In₂ZnSiP₄ in No. 82 / r²SCAN+rVV10 / mass per unit volume 4.25 g/cm3 / E_compound − E_competing phases 16 meV atom⁻¹ / cohesive energy of the solid 3.61 eV/atom
Zr₄ZnN₅ in No. 10 / r²SCAN-L / net magnetic moment μ 0.00 Bohr magnetons per atom
La2MgS4 in Fd-3m, Ca on La's site / r²SCAN, against HSE06's band edges / donor ionization energy 1.73 eV / acceptor level above the VBM 0.78 eV / min(E_T − E_V, E_C − E_T) for the deepest defect level 0.78 eV / acceptor-related photoluminescence band maximum ħω_max 1.15 eV / classical carrier capture barrier ΔE_b 0.44 eV
Sm2YAu3Sb4 in I-42d / r²SCAN (remark: 4f moments left out) / net magnetic moment μ 0.00 Bohr magnetons per atom
Li3Ti3Nb5Co8Si8 in Amm2 / r²SCAN / mean atomic volume 13.3 Å³ per atom
Ta₂NiO₆ in No. 150 / r²SCAN+U / theoretical energy gap 3.37 eV
Ca₂Na₃SbO₆ in No. 70 / r²SCAN / mass per unit volume 3.96 g/cm3 / E_compound − E_competing phases -32 meV atom⁻¹ / cohesive energy of the solid 4.57 eV/atom
Zn₂La₂O₅ in No. 62, (100)-oriented surface / r²SCAN / specific surface energy 0.82 J/m²
wurtzite BP in P63mc / QSGW with the vertex / E_g (QSGW with vertex corrections) 1.98 eV / minimum direct band gap from QSGW with vertex corrections 3.90 eV [experiment: BP (F-43m): smallest direct gap = 4.25 eV (film, photo- and electroreflectance); BP (adamantine, F-43m): band gap = 2.0 eV (300 K)]
Be₆Ni₅ in No. 71, (101)-oriented surface, spin polarization neglected / r²SCAN / electron work function 4.49 eV
W₇Sb₄S₁₄ in No. 147 / r²SCAN+rVV10 / theoretical E_g (direct) 0.84 eV
CuKRbP in No. 11 / r²SCAN+rVV10 / incompressibility 26 GPa